Computed values

Experimentally, unstrained Ca3SiO (Pnma) has a volume of 20.98 Å³/atom (diffraction). According to GGA-PBE, Ca$_{3}$SiO (No. 74) (+1% (001) biaxial strain) has a volume of 21.4 Å³ per atom.

At the GGA-PBE level, Ga4Al3P7 (R3m) (-1% biaxial strain in the (0001) plane) shows a volume of 20.5 Å³ per atom.

At the GGA-PBE level, W$_{6}$Ir$_{5}$Pt (No. 25) (P = 5 GPa) shows a volume of 14.9 Å³ per atom.

According to PET-OMat-S (machine-learned potential), Hf$_{2}$Nb$_{2}$CrN$_{5}$ (No. 139) (+2.4% (001) biaxial strain) has a volume of 11.3 Å³ per atom.

At the GGA-PBEsol level, MnFePtNi$_{9}$ (No. 99) (-0.8% (110) biaxial strain) shows a volume of 10.9 Å³ per atom.

According to PET-MAD-S 1.6 (machine-learned potential), Rb$_{2}$AuGaF$_{6}$ (No. 225) has a volume of 16.5 Å³ per atom.

According to MACE-MPA-0 (machine-learned potential), ordered Si$_{1.5}$Ge$_{0.5}$C (No. 156) (P = 10 GPa) has a volume of 12.4 Å³ per atom.

According to GGA-PBEsol, InNbS4 (Cmmm) (at 4 GPa) has a volume of 21.1 Å³ per atom.

In the lab, unstrained Te (P3121) shows a volume of 34.00 Å³/atom (diffraction). According to PET-MAD-S 1.6 (machine-learned potential), trigonal tellurium (No. 152) (+1% (0001) biaxial strain) has a volume of 37.0 Å³ per atom.

At the PET-OMat-S (machine-learned potential) level, FeTeSe (No. 31) (-1% (001) biaxial strain) shows a volume of 18.6 Å³ per atom.

According to MACE-MPA-0 (machine-learned potential), Ag$_{2}$CdTiO$_{4}$ (No. 164) has a volume of 14.0 Å³ per atom.

At the PBE+D3(BJ) level, NbWZr$_{2}$Se$_{8}$ (No. 156) (P = 6 GPa) shows a volume of 20.3 Å³ per atom.

According to CHGNet 0.3.0 (machine-learned potential), SnGeO4 (Cmmm) (+1% biaxial strain in the (001) plane) has a volume of 11.3 Å³ per atom.

In experiments on unstrained SiO2 (P3121), the volume is 12.58 Å³/atom (diffraction). At the PET-OMat-S (machine-learned potential) level, α-quartz silica (No. 152) (-2% (0001) biaxial strain) shows a volume of 12.9 Å³ per atom.

At the GGA-PBE level, Mg3SSeTe (Imm2, no. 44) shows a volume of 27.8 Å³ per atom.

At the GFN1-xTB (tight binding) level, AlB$_{7}$N$_{8}$ (No. 25) (remark: doubtful: it relaxed to a cell whose proportions differ from the given one's by over 8%) shows a volume of 10.8 Å³ per atom.